DFT results

Compound  Space group  System  experimental value  Method  Calculated band gap [eV]
GeSe  -  sheet, +1.6% uniaxial strain in its plane, at right angles to a shortest lattice vector  -  LAK  2.58
In2TeSe  P3m1  -  -  HSE06@PBE  0.58
SnPbSi2Ge4  I-4  ε_biax = +2% in the (001) plane, all other strains zero  -  GGA-PBE  0.00
AgCuSn8  C222  -  -  GGA-PBEsol  0.00
MoGeSi  I4mm  under uniaxial strain of -0.75% in the [001] direction  -  r²SCAN  0.00
rhombohedral barium titanate  -  -  BaTiO3 (tetragonal, P4mm): band gap = 3.3 eV  WC  2.51
LiPdGa6  P4/mmm  -  -  GGA-PBE  0.00
Fe3Co5B4  Amm2  under uniaxial strain of +2% in the [010] direction  -  GGA-PBE  0.00
NaH  Fm-3m  -  -  GW (G0W0 from PBE)  6.07
ordered Ga0.125Al0.875N  Pmm2  under uniaxial strain of +0.5% in the [001] direction  -  GGA-PBEsol  3.07
NbGa2  I4/mmm  at 9 GPa  -  GGA-PBEsol  0.00
TiSi2GeO8  P-1  in the unit cell of SnSi2GeO8  -  PBE0  4.08
alpha-Fe2O3  R-3c  spins ferromagnetic  Fe2O3 (hematite (corundum type), R-3c): band gap = 2.0 eV (literature experiment)  vdW-DF-cx  0.00
Ge5Si  Imm2  -  -  HSE06@PBE  0.89
CdB2HfO6  R-3  biaxially strained by +0.8% in the (0001) plane  -  HSE06@PBE  5.68
Na4CuPdF8  P-1  biaxially strained by -0.8% in the (100) plane  -  HSE06  3.53